Calculated properties

* C2La3Sc3Tl2 in No. 115: PBEsol enthalpy of formation -0.4 eV atom⁻¹
* D022 Al3Ta, +2% uniaxial deformation along [001]: LDA mean atomic volume 16 A^3/atom; vs observed: unstrained Al3Ta (I4/mmm): volume = 15.75 Å³/atom (293 K, diffraction)
* NiPdSi2 in No. 31, -1.5% uniaxial deformation along [010]: PBE density of electronic states g(E) within roughly 0.2 eV on either side of the Fermi level 0.265 states/eV per atom, longitudinal stress in uniaxial tension (+) or compression (−) -2.837 GPa
* HfSi4TiV2 in No. 6, under +3% shear between [100] and [010]: PBEsol ⟨dNN⟩ 2.441 Å, shortest bond length from Ti to its first coordination sphere 2.559 Å, longest Ti bond length in the first coordination shell 2.800 Å
* MoO8V3 in No. 8, P = 6 GPa: PBEsol density of electronic states g(E) within roughly 0.4 eV on either side of the Fermi level 0.401 states/eV per atom
* F3Li2Na in No. 10, (010)-plane biaxial strain: +0.5%: PET-MAD-S 1.6 (machine-learned potential) strain energy 0.178 meV per atom, average in-plane normal stress (+ tensile, − compressive) 0.609 GPa
* SnPtSSe3, sheet: GLLB-SC conduction-band effective mass 0.49 m0
* MnS in No. 225: r²SCAN (remark: not the ground state) density of electronic states g(E) within roughly 0.2 eV on either side of the Fermi level 0.346 states/eV per atom, mean Fermi speed 6.070 10⁵ m/s, spin polarization near EF 22.20 %, highest spin magnetic moment among all atomic sites 4.277 μ_B; vs observed: ordered moment = 4.54 μB (for Mn, at 4.2 K, by neutron diffraction)